DFT results

Na2AlF5 (Cmcm) was studied in HSE06, where its calculated VBM–CBM gap equals 8.75 eV. Y4Pd3Cu (Pmm2) was studied in r2SCAN, where its bare conduction-electron plasma energy E_p equals 4.11 eV, its smallest principal Drude plasma energy ħω_p equals 3.05 eV, its lowest plasmon energy equals 11.72 eV, its −ε_1/ε_2 at 633 nm equals 0.22, its fraction of incident sunlight absorbed by an opaque specimen equals 41 % and its luminous transmittance of a 10 nm thick film equals 34 %. Within r2SCAN+rVV10, SnS2 (Ibam) is found to have a calculated direct gap E_g,dir with spin-orbit coupling included of 2.38 eV. As measured, SnS2 (P-3m1) has a smallest direct gap of 2.88 eV (optical measurement). Mg2Ni5ZnB2 (P4/mbm) was studied in r2SCAN, where its imaginary part of the interband dielectric function at 0.5 eV equals 82, its imaginary part of the interband dielectric function at 0.75 eV equals 51, its imaginary part of the interband dielectric function at 1 eV equals 47, its imaginary part of the interband dielectric function at 1.25 eV equals 28, its imaginary part of the interband dielectric function at 1.5 eV equals 22 and its imaginary part of the interband dielectric function at 2 eV equals 16.